DFT results

post-perovskite CaPtO3 was studied in HSE06, where its aggregate shear modulus equals 82.7 GPa, its isotropic Young's modulus equals 214 GPa, its polycrystalline Poisson's ratio ν equals 0.291, its elastic constant C11 equals 392 GPa, its elastic constant C12 equals 96.9 GPa and its elastic constant C13 equals 63.3 GPa.
Within RPBE, C15 ZrFe2 is found to have an aggregate shear modulus of 72.2 GPa, an isotropic Young's modulus of 184 GPa, a polycrystalline Poisson's ratio ν of 0.272, an elastic constant C11 of 212 GPa, an elastic constant C12 of 95.5 GPa and an elastic constant C13 of 95.5 GPa. When it is measured, the shear modulus is 73.9 GPa (polycrystal, sound velocities), the Young's modulus is 186 GPa (polycrystal, sound velocities) and the Poisson's ratio is 0.26 (polycrystal, derived from the sound-velocity E and G of Okada et al.).
eitelite Na2Mg(CO3)2 was studied in PBE0, where its aggregate shear modulus equals 38.6 GPa, its isotropic Young's modulus equals 97.6 GPa, its polycrystalline Poisson's ratio ν equals 0.266, its elastic constant C11 equals 178 GPa, its elastic constant C12 equals 46.7 GPa and its elastic constant C13 equals 27.1 GPa.
Within r²SCAN0, Tl3AsSe3 (R3m, no. 160) is found to have an aggregate shear modulus of 5.97 GPa, an isotropic Young's modulus of 16.1 GPa, a polycrystalline Poisson's ratio ν of 0.350, an elastic constant C11 of 26.4 GPa, an elastic constant C12 of 13.4 GPa and an elastic constant C13 of 14.6 GPa. Experimentally, it has a C11 of 33.9 GPa (acoustic velocity).
spinel ZnGa2O4 (Fd-3m, no. 227) was studied in BEEF-vdW, where its aggregate shear modulus equals 76.7 GPa, its isotropic Young's modulus equals 199 GPa, its polycrystalline Poisson's ratio ν equals 0.294, its elastic constant C11 equals 224 GPa, its elastic constant C12 equals 130 GPa and its elastic constant C13 equals 130 GPa. Experiment gives it a Young's modulus of 227 GPa (polycrystal).
Within r²SCAN+rVV10, NaCrSi2O6 pyroxene is found to have an aggregate shear modulus of 80.9 GPa, an isotropic Young's modulus of 202 GPa, a polycrystalline Poisson's ratio ν of 0.251, an elastic constant C11 of 240 GPa, an elastic constant C12 of 95.6 GPa and an elastic constant C13 of 62.4 GPa.
Within LAK, trippkeite (CuAs2O4) is found to have an aggregate shear modulus of 20.0 GPa, an isotropic Young's modulus of 51.1 GPa, a polycrystalline Poisson's ratio ν of 0.280, an elastic constant C11 of 43.1 GPa, an elastic constant C12 of 28.5 GPa and an elastic constant C13 of 21.5 GPa.
rutile-type MnF2 was studied in LAK, where its aggregate shear modulus equals 25.6 GPa, its isotropic Young's modulus equals 70.8 GPa, its polycrystalline Poisson's ratio ν equals 0.383, its elastic constant C11 equals 110 GPa, its elastic constant C12 equals 98.7 GPa and its elastic constant C13 equals 81.8 GPa. In the lab, MnF2 (P42/mnm) shows a shear modulus of 31.65 GPa (rutile, 300 K, Hill average of single-crystal constants, pulse ultrasonic), a Poisson's ratio of 0.349 (rutile, 293 K, Hill average of single-crystal constants, pulse ultrasonic), a C11 of 103 GPa (rutile, single crystal, ultrasonic light diffraction), a C12 of 81.6 GPa (rutile, single crystal, ultrasonic light diffraction) and a C13 of 70.9 GPa (295 K, average of earlier room-temperature measurements).
Within RPBE, δ-VN is found to have an aggregate shear modulus of 144 GPa, an isotropic Young's modulus of 365 GPa, a polycrystalline Poisson's ratio ν of 0.270, an elastic constant C11 of 509 GPa, an elastic constant C12 of 142 GPa and an elastic constant C13 of 142 GPa. Experiment gives VN (Fm-3m) a shear modulus of 142 GPa (NaCl type) and a Young's modulus of 357 GPa (NaCl type). Experiment gives VN (Fm-3m) a Poisson's ratio of 0.256 (film, VRH average of measured elastic constants), a C11 of 533 GPa (film, line-focus acoustic microscopy) and a C12 of 135 GPa (film, line-focus acoustic microscopy).
AlAs was studied in revTPSS, where its aggregate shear modulus equals 41.3 GPa, its isotropic Young's modulus equals 104 GPa, its polycrystalline Poisson's ratio ν equals 0.257, its elastic constant C11 equals 108 GPa, its elastic constant C12 equals 52.6 GPa and its elastic constant C13 equals 52.6 GPa. As measured, it has a shear modulus of 44 GPa, a Young's modulus of 116 GPa, a Poisson's ratio of 0.3 (zincblende), a C11 of 119.3 GPa (zinc blende, 300 K) and a C12 of 57.5 GPa (zincblende).
Within rev-vdW-DF2, GaN is found to have an aggregate shear modulus of 105 GPa, an isotropic Young's modulus of 263 GPa, a polycrystalline Poisson's ratio ν of 0.252, an elastic constant C11 of 331 GPa, an elastic constant C12 of 118 GPa and an elastic constant C13 of 83.0 GPa. Experiment gives it a shear modulus of 120 GPa (isotropic average), a Young's modulus of 305 GPa (hexagonal, Voigt average of measured single-crystal stiffnesses), a Poisson's ratio of 0.255 (isotropic average of measured elastic constants), a C11 of 373 GPa (wurtzite, single crystal, GaN substrate), a C12 of 145 GPa (single crystal, 300 K) and a C13 of 106 GPa (wurtzite, single crystal, bulk).
Within r2SCAN, scheelite-type PbWO4 (I41/a) is found to have an aggregate shear modulus of 26.5 GPa, an isotropic Young's modulus of 71.2 GPa, a polycrystalline Poisson's ratio ν of 0.344, an elastic constant C11 of 115 GPa, an elastic constant C12 of 71.6 GPa and an elastic constant C13 of 54.4 GPa.
AlN was studied in r²SCAN+rVV10, where its aggregate shear modulus equals 132 GPa, its isotropic Young's modulus equals 328 GPa, its polycrystalline Poisson's ratio ν equals 0.242, its elastic constant C11 equals 410 GPa, its elastic constant C12 equals 141 GPa and its elastic constant C13 equals 108 GPa. In experiments on AlN (P63mc), the shear modulus is 130 GPa (polycrystal, ultrasonic), the Young's modulus is 300 GPa (wurtzite, ceramic), the Poisson's ratio is 0.25 (ceramic, 298 K), the C11 is 410.5 GPa (single crystal, ultrasonic pulse-echo), the C12 is 140 GPa (wurtzite, 300 K) and the C13 is 99 GPa (wurtzite, 298 K).
Within r²SCAN0, B2 CsBr is found to have an aggregate shear modulus of 9.49 GPa, an isotropic Young's modulus of 23.7 GPa, a polycrystalline Poisson's ratio ν of 0.249, an elastic constant C11 of 31.3 GPa, an elastic constant C12 of 8.0 GPa and an elastic constant C13 of 8.0 GPa. As measured, it has a shear modulus of 8.6 GPa, a Young's modulus of 22 GPa, a Poisson's ratio of 0.26 (cubic, 293 K, polycrystal average from single-crystal data), a C11 of 30.77 GPa (CsCl type, single crystal, 286 K, adiabatic) and a C12 of 8.07 GPa (CsCl type, single crystal, 298 K).
Within vdW-DF3-opt2, tetragonal zircon BiVO4 (I41/amd, no. 141) is found to have an aggregate shear modulus of 35.7 GPa, an isotropic Young's modulus of 97.4 GPa, a polycrystalline Poisson's ratio ν of 0.364, an elastic constant C11 of 201 GPa, an elastic constant C12 of 43.4 GPa and an elastic constant C13 of 85.9 GPa.
Within optB88-vdW, NaCl-type KI is found to have an aggregate shear modulus of 6.96 GPa, an isotropic Young's modulus of 17.8 GPa, a polycrystalline Poisson's ratio ν of 0.283, an elastic constant C11 of 35.2 GPa, an elastic constant C12 of 3.0 GPa and an elastic constant C13 of 3.0 GPa. Experimentally, it has a shear modulus of 5.9 GPa (298 K, Hill average of single-crystal elastic constants, ultrasonic), a Young's modulus of 14 GPa, a Poisson's ratio of 0.265 (298.15 K), a C11 of 27.71 GPa (NaCl type, single crystal, 298 K, adiabatic) and a C12 of 4.3 GPa (rocksalt).